With HSE06, we obtain for nickel monosilicide in Pmmn a Debye temperature derived from elastic moduli of 553.8 K. In experiments on NiSi (Pnma), the Debye temperature is 497 K (single crystal, calorimetric, T^3 term of the low-temperature specific heat).
Calculations on neutral Mg on the Be site in MgBeSi2As4 in I-4 (64-atom supercell, referenced to the pure elements) with HSE06 (remark: doubtful: it includes the strain energy of another functional's geometry) yield a ΔEf of -0.5 eV.
Calculations on a neutral Zn-site vacancy (next to 3 Cu and 5 Zn) in La3Cu4Zn7 in C2/m (28 atoms/cell) with r²SCAN yield a DOS near EF (about ±0.4 eV) of 0.568 states/eV per atom.
With HSE06, we obtain for Bi at the Sb position (site 3 of 3) in Mo2Sb3 in C2/m (1 out of 18) (remark: doubtful: the average over energy may be far from the value at the Fermi level itself, and can even change the other way) a DOS near EF (about ±0.4 eV) of 0.327 states/eV per atom.
Calculations on a neutral Ti-site vacancy (site 3 of 4) in Ti4Cu3Al in P4mm (32 atoms/cell) with r²SCAN yield a mean outward displacement of first-shell atoms from the defect site of -0.036 Å and a largest displacement of a host atom of 0.091 Å.
Calculations on S at the As position (next to 1 Al and 3 Ga) in Ga2Al2AsSb3 in Pm (1 out of 4) with r²SCAN (remark: doubtful) yield an energy of substitution of 0.3 eV.
Calculations on a neutral Sb-site vacancy (next to 10 Ti) in Ti10AuSb5 in C2 (32-atom supercell, referenced to the pure elements) with r²SCAN yield a ΔEf of 4.2 eV.
With LDA, we obtain for a neutral K vacancy in KCuTe in P-6m2 (24-atom cell, from the pure elements) (remark: doubtful: it includes the strain energy of another functional's geometry) a ΔEf of 2.1 eV.